DFT results

trigonal ZrSSe (P-3m1, #164); PBE0@PBE; calculated band gap Eg 2.10 eV [expt.: band gap = 1.46 eV (single crystal, n-type, approximate)]
Ni2HgSi, (110) film, about 8 Å thick (on the ordered crystal's own axes), with In for the outermost Hg; DFT (PBE); work function Φ 4.48 eV
trigonal YAl3N4 (P3m1, #156), (11-20) slab, 4.9 Å thick; DFT (PBEsol); ionization potential 4.26 eV
cubic MoNiSi (F-43m, #216), Fe replacing Ni (Fe_Ni), 1/8 substitution; DFT (PBE); a-axis length 5.586 Å; average distance from the impurity site to the 8 nearest atoms 2.394 Å; relative change in volume per atom -0.964 %
ZrTiN2 (P-6m2); SevenNet-0 (machine-learned potential); atomic volume 10.9 Å³ per atom
orthorhombic Sc2AlN3 (Immm, #71), neutral N vacancy (V_N) (site 1 of 2), supercell size: 30 atoms; RPBE; calculated occupied-unoccupied gap 0.000 eV
cubic ordered CdSe0.75S0.25 (P-43m, #215), neutral Se vacancy (V_Se), supercell size: 32 atoms; DFT (PBEsol); calculated largest energy gap near the Fermi level 1.436 eV; calculated occupied-unoccupied gap 1.436 eV
AlH3 (Fd-3m); DFT (PBEsol); E_form -0.02 eV per atom [expt.: formation enthalpy = -8.001 kJ/mol (powder, DSC)]
α-zirconium nitride bromide, ultrathin sheet, 1-layer; r2SCAN+D3(BJ); avg. NN distance rNN 2.348 Å; vertical distance between the top and bottom atoms 5.956 Å; a-axis length 3.610 Å; lattice parameter b 4.102 Å
monoclinic ordered Cd0.8Zn0.2Se0.2S0.8 (Cm, #8); DFT (PBEsol); ρ_calc 4.992 g/cm3; avg. NN distance rNN 2.454 Å; a-axis length 13.53 Å; lattice parameter b 4.067 Å; unit-cell edge length c 10.03 Å; angle β between the conventional lattice vectors a and c 119.4 °
tetragonal NbCo2Al (P4/mmm, #123); PW91; electronic DOS in a window of about ±0.2 eV centered on the Fermi energy 0.744 states/eV per atom; mean Fermi speed 3.798 10⁵ m/s
MnP-type nickel monosilicide (Pnma, #62), (100) slab, 7.6 Å thick; r2SCAN meta-GGA; work function Φ 4.88 eV [expt.: NiSi (Pnma): work function = 4.82 eV]